Q: What does r²SCAN give for Ni3Hf2Si4 [Cmce] (under biaxial strain of +3% in the (001) plane) (remark: doubtful)?
A: The energy relative to the unstrained cell is 24.39 meV/atom.

Task: estimate the HSE result for an atomically thin sheet of GeSSe (under an in-plane biaxial strain of +1.6%) (remark: doubtful).
Answer: electron affinity 5.35 eV

Task: estimate the GGA-PBEsol result for TaRuBa2O6 [P4/mmm].
Answer: volume 13.1 Å³/atom

Task: estimate the r²SCAN result for LiYMn3O8 [P3m1].
Answer: largest spin moment on one atom 2.910 μB

Task: estimate the PET-MAD-S 1.6 (machine-learned potential) result for Pt3TiSi4 [Pm] (under biaxial strain of +1.5% in the (001) plane).
Answer: volume 15.4 Å³/atom

Task: estimate the SCAN result for WAg [Cmmm] (remark: doubtful).
Answer: density of states within about 0.2 eV of the Fermi level 0.594 states/eV per atom and mean Fermi velocity 6.214 10⁵ m/s

Task: estimate the GGA-PBEsol result for GaY5N6 [P-6m2] (remark: without LO-TO splitting).
Answer: top optical phonon 724 cm-1

Task: estimate the GGA-PBE result for an atomically thin sheet of ReNbS4.
Answer: lattice constant a 3.209 Å, lattice constant b 5.562 Å, mean distance to the nearest neighbour 2.411 Å, height between the outermost atoms 3.196 Å, shortest distance from Nb to its first shell of neighbours 2.450 Å and longest distance from Nb to its first shell of neighbours 2.464 Å

Task: estimate the HSE06@PBE result for ordered Cd0.5Zn0.5In2O4 [F-43m] (under an applied pressure of 20 GPa).
Answer: calculated smallest direct gap 3.156 eV

Q: What does r²SCAN give for Hf2ZrTiO8 [R3m] (at 8 GPa)?
A: The change in volume is -2.799 %.

Task: estimate the GGA-PBEsol result for AlYN2 [R-3m].
Answer: lowest optical phonon at the zone centre (negative if imaginary) 168.1 cm⁻¹, mean electronic relative permittivity 8.208, long-wavelength refractive index (mean over directions) 2.865 and birefringence (extraordinary less ordinary index) 0.059

Task: estimate the LDA result for Ge2Ga2O5 [P-3m1] (under an applied pressure of 1.5 GPa).
Answer: hole mass (harmonic mean over directions) 0.977 m_e

Task: estimate the LDA result for ZnSnO2 [P4mm] (remark: doubtful).
Answer: mean electron mass 0.34 m_e

Task: estimate the GGA-PBEsol result for NbLuO4 [P-4m2] (remark: doubtful).
Answer: mean electron mass 0.58 m_e

Experiment gives ZrO2 (Fm-3m) a volume of 11.34 Å³/atom (diffraction).
Task: estimate the GGA-PBE result for cubic ZrO2 [Fm-3m].
Answer: volume 11.1 Å³/atom

Q: What does GGA-PBE give for TiV2AlC2 [P63/mmc]?
A: The net moment is 0.00 μB/atom.